DFT results

crystal & space group & system & experimental value & functional & remark & volume [Å³/atom] \\
\hline
Mg$_{2}$SO & Cmmm & - & - & HSE & - & 17.3 \\
Be3Zn2SeTe4 & R3m & - & - & GGA-PBEsol & - & 23.2 \\
silver plumbite & C2/c & -2.4% biaxial strain in the (010) plane & unstrained Ag2PbO2 (C2/c): volume 17.30 Å³/atom (diffraction) & r²SCAN & - & 17.4 \\
CuAg$_{5}$ & Pmmm & - & - & LDA & - & 15.3 \\
yttrium oxide bromide & P4/nmm & - & - & HSE & doubtful: it relaxed to a cell whose proportions differ from the given one's by over 8% & 22.4 \\
Pd$_{3}$Pt$_{6}$ScY$_{2}$ & C2/m & +1.5% biaxial strain in the (010) plane & - & HISS & - & 16.9 \\
SnHgAg$_{2}$STe$_{3}$ & Cm & at 2 GPa & - & SG4 & - & 28.5 \\
Zr4C2SbP & P-6m2 & - & - & r2SCAN-L & - & 16.9 \\
Ni$_{2}$SrAs$_{2}$ & I4/mmm & +3% biaxial strain in the (100) plane & - & optB88-vdW & - & 19.3 \\
Sr2GeO4 & P21/m & - & - & r²SCAN & - & 15.7 \\
Pt$_{3}$SnS$_{4}$Se$_{2}$Te$_{2}$ & Cm & - & - & rVV10 & - & 22.8 \\
CuPt$_{2}$W & P4/mmm & - & - & GGA-PBEsol & - & 14.2 \\